Calculations on Ca3CrN3 (Cmcm) with r2SCAN yield a lattice constant a of 8.428 Å, a lattice constant b of 10.21 Å, a lattice constant c of 5.019 Å, a density of 3.294 g/cm³, a mean distance to the nearest neighbour of 2.040 Å and a shortest distance between two atoms of 1.755 Å. Experimentally, it has a = 8.503, b = 10.284, c = 5.032 Å (diffraction, on the paper's own axes).
With PBEsol, we obtain for Fe5Sn (P-3m1) a lattice constant a of 4.087 Å and a lattice constant c of 5.149 Å.